Benchmark for rhombohedral LaCuO3

Lattice constant c: calculated: PBEsol 13.04 Å; r2SCAN 13.17 Å | experiment: 13.217 Å (trigonal); 13.217 Å (diffraction)
Lattice constant a: calculated: r2SCAN 5.488 Å; PBEsol 5.474 Å | experiment: 5.499 Å (trigonal); 5.499 Å (diffraction)
Volume: calculated: HSEsol 11.07 Å³/atom; r²SCAN+rVV10 11.36 Å³/atom; PBE 11.82 Å³/atom; PBEsol 11.3 Å³/atom; HSE06 11.42 Å³/atom; vdW-DF-cx 11.48 Å³/atom; PET-OMAD-S (machine-learned potential) 11.5 Å³/atom; r2SCAN 11.48 Å³/atom; BEEF-vdW 12.05 Å³/atom; SevenNet-l3i5 (machine-learned potential) 11.79 Å³/atom; PET-MAD-S 1.6 (machine-learned potential) 11.36 Å³/atom; LDA 11.13 Å³/atom; PET-OMat-S (machine-learned potential) 11.77 Å³/atom; mBEEF 11.59 Å³/atom | experiment: 11.54 Å³/atom (diffraction)